{"formula": "ordered Ta₀.₅Nb₀.₅Mo₄", "sg": "P4/m", "xc": "r²SCAN", "a [Å]": 7.121, "unit-cell edge length c [Å]": 3.174, "ρ [g/cc]": 10.74, "average nearest-neighbor distance [Å]": 2.741, "minimum first-shell coordination distance d_min of Ta [Å]": 2.775, "longest Ta bond length in the first coordination shell [Å]": 2.775}
{"formula": "Rb₃TaTe₄", "sg": "I-43m", "xc": "HSE", "a [Å]": 8.918, "ρ [g/cc]": 4.437, "average nearest-neighbor distance [Å]": 3.000}
{"formula": "NbS2", "sg": "R-3m", "xc": "r2SCAN+D3(BJ)", "a [Å]": 3.370, "unit-cell edge length c [Å]": 18.13, "ρ [g/cc]": 4.387, "average nearest-neighbor distance [Å]": 2.473, "expt.": "NbS2 (rhombohedral, R3m): density 4.4 g/cm³ (298 K)"}
{"formula": "L21 NbRu₂Al", "xc": "r²SCAN", "a [Å]": 6.155, "ρ [g/cc]": 9.173, "average nearest-neighbor distance [Å]": 2.665, "expt.": "a = 6.135 Å (diffraction)"}